Calculated properties

At the r2SCAN+rVV10 level, a (116) slab of yttrium copper germanide YCu₂Ge₂ in I4/mmm shows a work function of 4.09 eV. At the r2SCAN level, the (0001) surface of Ag3In2 in P-3m1 shows a work function of 4.26 eV. At the r2SCAN+U, quasi-harmonic to first order level, CrGeO4 in C2/m shows an orientation-averaged CLTE at 300 K calculated with r²SCAN+U of 5.5 ×10⁻⁶ K⁻¹, a mean α_L (r²SCAN+U, 300–1000 K) of 7.2 ×10⁻⁶ K⁻¹, a thermodynamic Grüneisen parameter at 300 K from r2SCAN with a Hubbard U correction of 1.208 and an isochoric thermal pressure coefficient γ_V at 300 K from r2SCAN with a Hubbard U correction of 3.70 MPa/K. According to r2SCAN, the erbium nickel silicide ErNi₆Si₄ in P6̄m2 (remark: 4f moments left out) has a magnetic moment of 0.00 μB/atom. According to Boltzmann equation in PET-MAD, on a structure that the potential relaxed and DFT didn't, the gallium titanium oxide Ga₄TiO₈ in C2/m (temperature: 300, grain: 20) has a directionally averaged lattice contribution to the thermal conductivity at 300 K (MLFF + BTE) of 7.47 W m⁻¹ K⁻¹, a largest principal value of the lattice thermal conductivity tensor at 300 K (machine learning interatomic potential, phonon BTE) of 13.54 W m⁻¹ K⁻¹, a lattice thermal conductivity along the least conductive direction at 300 K (BTE, machine-learned potential) of 3.84 W m⁻¹ K⁻¹, an anisotropy factor κ_lat(max)/κ_lat(min) at T = 300 K from the BTE with MLIP force constants of 3.53, a κ_L,avg (300 K, isotopically pure, BTE, MLIP) of 7.51 W m⁻¹ K⁻¹ and an average phonon linewidth-to-frequency ratio at 300 K from the Boltzmann transport equation with a machine-learned interatomic potential of 4.15 %. According to r2SCAN+rVV10, beta-NaFeO2-type CdGeN₂(110) has a surface energy σ of 1.76 J/m2. At the vdW-DF3-opt2 level, the Ba-Hg compound Ba₂Hg in I4/mmm shows a volume of 43.2 A^3/atom. Experimentally, Ba2Hg (I4/mmm) has a volume of 44.66 Å³/atom (diffraction). At the Boltzmann equation in r2SCAN+rVV10, with Mg's mass set to 112.4 level, Mg₄SeTe₃ in P4̄m2 (temperature: 300, mass of: Mg, mass: 112.4) shows a Tr(κ_ph)/3 at T = 300 K from the phonon Boltzmann equation at the r2SCAN level, with one atomic species assigned a different mass of 6.38 W m⁻¹ K⁻¹, a lattice thermal conductivity along the most conductive direction at 300 K (BTE, r2SCAN, atomic mass of one element changed) of 6.69 W m⁻¹ K⁻¹, a minimum over directions of the lattice thermal conductivity κ_l at 300 K from r2SCAN Boltzmann transport with mass substitution on one element of 5.74 W m⁻¹ K⁻¹, a lattice thermal conductivity anisotropy κ_max/κ_min at 300 K with one element's mass changed (BTE, r2SCAN) of 1.17, a r2SCAN BTE isotope-pure κ_ph at T = 300 K, averaged over directions, with one element assigned a different mass of 6.60 W m⁻¹ K⁻¹ and an average phonon linewidth-to-frequency ratio at 300 K from the r2SCAN Boltzmann transport equation with the mass of one element modified of 1.30 %.